Compound	Space group	Method	Result	experiment
monoclinic F4K2O2Ru	No. 12	r²SCAN + spin-orbit coupling	spin-splitting energy ΔE (VB) 0.00 meV; linear-in-k valence-band spin-splitting parameter 0.00 eV Å; spin splitting ΔCB 0.00 meV; conduction-band spin-splitting coefficient α 0.00 eV Å	-
orthorhombic K3ReS4	No. 36	r²SCAN+rVV10	electron effective mass along a 1.6 m0; me* along b 1.7 m0; electron mass parallel to the c-axis 2.0 m0	-
AuSiF6	P-1	r²SCAN	C11 83.8 GPa; C12 8.4 GPa; C13 32.5 GPa; C22 35.0 GPa; C23 19.7 GPa; C33 63.7 GPa	-
monoclinic Ca2Se4SnSr	No. 10	r²SCAN+rVV10	ΔE_hull 42 meV per atom; E_coh 4.42 eV per atom; theoretical density 4.56 g cm⁻³; ΔEf with SOC -1.839 eV per atom	-
MnPd3Ga	C2/c	r²SCAN	C44 62.0 GPa; C55 35.4 GPa; C66 66.4 GPa; C15 23.8 GPa; C25 -26.1 GPa; C35 8.9 GPa	-
rhombohedral AlFe8Zr3	No. 160	r²SCAN	bulk modulus B 141 GPa	-
tetragonal AsPd8Sc2	No. 123	r²SCAN	electric field gradient Vzz at Sc -0.02 ×10²¹ V/m²; electric field gradient Vzz at As 2.59 ×10²¹ V/m²; asymmetry parameter of the electric field gradient at As 0.00; As quadrupolar coupling magnitude 19.4 MHz; highest As NQR frequency 9.72 MHz	-
cubic AgBr6FeRb2	No. 225	r²SCAN+U+rVV10 shifted to the HSE06 gap	n∞ 2.24; electronic contribution to the dielectric constant 5.02; 589 nm refractive index 3.06; direct absorption onset at α = 1 μm⁻¹ 2.17 eV; calculated optical absorption onset relative to Eg 0.66 eV; direct absorption onset at α = 10 μm⁻¹ 2.22 eV	-
SrMg2PtZn	I4mm	r²SCAN	mean Bader effective charge QB of Sr 1.38 e; mean Bader effective charge QB of Mg 1.37 e; mean Bader effective charge QB of Pt -2.69 e; mean Bader effective charge QB of Zn -1.43 e	-
copper(I) iodide-V	-	r²SCAN+rVV10	calculated minimum direct band gap with spin-orbit coupling 1.82 eV	CuI (F-43m): band gap = 2.95 eV
reidite (zirconium silicate)	No. 88	r²SCAN	Zr 4d orbital occupancy per atom 1.7; occupied Zr 4d band center relative to the valence band maximum -3.75 eV; Si 3p orbital occupancy per atom 0.8; occupied Si 3p band center relative to the valence band maximum -4.66 eV; O 2p orbital occupancy per atom 5.0; occupied O 2p band center relative to the valence band maximum -2.84 eV	-
tetragonal In2LaY	No. 123	r²SCAN	electric field gradient Vzz at In 0.91 ×10²¹ V/m²; asymmetry parameter of the electric field gradient at In 0.47; In quadrupolar coupling magnitude 17.0 MHz; highest In NQR frequency 2.79 MHz	-
rhombohedral La2O6ZnZr	No. 148	r²SCAN shifted to the HSE06 gap	direct absorption onset at α = 1 μm⁻¹ 5.75 eV; calculated optical absorption onset relative to Eg 0.04 eV; direct absorption onset at α = 10 μm⁻¹ 6.07 eV; coefficient of direct absorption for 589 nm light 0.00 per μm; ideal PCE at 0.5 μm absorber thickness (direct transitions only) 0.0 %	-
monoclinic CuNa2S6U2	No. 15	r²SCAN	ΔEf -1.46 eV per atom	-
tetragonal Ca5Pd2Sn	No. 140	r²SCAN	volume magnetization μ0M 0.019 T; spin polarization P at the Fermi energy 19 %	-
monoclinic S6Sn2TaTl3	No. 12	r²SCAN+rVV10 shifted to the HSE06 gap	index of refraction at 589 nm along a principal axis tilted 4° from a 2.56; real part of the refractive index for E ∥ b at 589 nm 2.77; refractive index (589 nm, nearly ⊥ ab plane) 4.10	-
K2NdHoTe4	P2/m	r²SCAN+rVV10	nearest-neighbour Ho–Te distance 3.09 Å; nearest-neighbour Nd–Te distance 3.17 Å; nearest-neighbour K–Te distance 3.45 Å	-
C22H14N2	P-1	r²SCAN+rVV10	energy spacing of the two uppermost valence bands 0.53 eV	-
rhombohedral Sc2SeSi	No. 166	r²SCAN	nearest-neighbour Sc–Si distance 2.69 Å; nearest-neighbour Sc–Se distance 2.80 Å	-
monoclinic AgAsCsNa	No. 11	r²SCAN+rVV10 shifted to the HSE06 gap	calculated optical absorption onset relative to Eg 0.31 eV; direct absorption onset at α = 10 μm⁻¹ 1.88 eV; coefficient of direct absorption for 589 nm light 17 per μm; ideal PCE at 0.5 μm absorber thickness (direct transitions only) 22.2 %	-
orthorhombic InMgSb	No. 62	r²SCAN+rVV10 shifted to the HSE06 gap	n∞ 5.24; electronic contribution to the dielectric constant 27.5; 589 nm refractive index 5.03; Δn(λ → ∞) 1.124; Δn(589 nm) 1.650; direct absorption onset at α = 1 μm⁻¹ 0.69 eV	-
Na2ZnSe2	Ibam	HSE	calculated electronic band gap 2.88 eV	band gap = 2.9 eV (powder, diffuse reflectance)
KN3O4	P21/c	r²SCAN	electron effective mass me* at 11° from a 7.2 m0; electron effective mass in a direction tilted 11 degrees from the perpendicular to the ab plane 22 m0	-
tetragonal BiSc2	No. 139	r²SCAN	DOS at EF 0.70 per eV per atom	-